- tetragonal ordered Sc₀.₅In₀.₅N (P4/mmm, no. 123): DFT (PBEsol) (remark: doubtful) harmonic mean of the directional hole effective masses 0.519 m_e
- rhombohedral Na₃H₆TaO₇ (R3, no. 146): PET-MAD-S 1.6+D3(BJ) (machine-learned potential) volume 9.5 Å³/atom
- tetragonal LiOH (P4/nmm, no. 129): PBE+D3(BJ) harmonic mean of the directional hole effective masses 1.788 m_e
- rhombohedral ordered GaP₀.₅As₀.₅ (R3m, no. 160): DFT-LDA harmonic mean of the directional hole effective masses 0.146 m_e, G_VRH 50.64 GPa, VRH-averaged elastic modulus E 125.9 GPa, c11 158.0 GPa, c12 48.53 GPa
- orthorhombic LaPdGa₂ (Cmmm, no. 65): r2SCAN meta-GGA (remark: doubtful: it includes the strain energy of another functional's geometry) formation energy -0.84 eV per atom
- trigonal ordered Ga₀.₅Al₀.₅N (P3m1, no. 156), (0001) biaxial strain, ε∥ = +1%, ε⊥ = 0: DFT (PBEsol) (remark: without LO-TO splitting) ω_max(Γ) 686 cm⁻¹
- trigonal CaH₁₂O₆Br₂ (P321, no. 150), -0.5% [0001] uniaxial strain: DFT (PBEsol) (remark: doubtful) harmonic mean of the directional hole effective masses 1.252 m_e
- InGaS2 (P4/mmm): DFT (PBE) bulk modulus K 62 GPa
- tetragonal LaRu₂Ge₂ (I4/mmm, no. 139), keeping the LaMn₂Ge₂ lattice: DFT (PBE) D(E) averaged from about 0.2 eV below to about 0.2 eV above EF 0.708 states/eV per atom
- trigonal GaAl₂As₂Bi (P3m1, no. 156): PBEsol+D3(BJ) D(E) averaged from about 0.2 eV below to about 0.2 eV above EF 0.043 states/eV per atom
- YSc2GaN4 (P4/mmm), +0.75% biaxial strain in the (001) plane: DFT (PBE) computed energy gap 0.32 eV
- tetragonal ordered Mg₀.₅Zn₀.₅O (P4/mmm, no. 123): WC computed minimum direct band gap 2.797 eV; vs measured: Mg0.5Zn0.5O (alloy, P63mc): band gap 4.5 eV (film)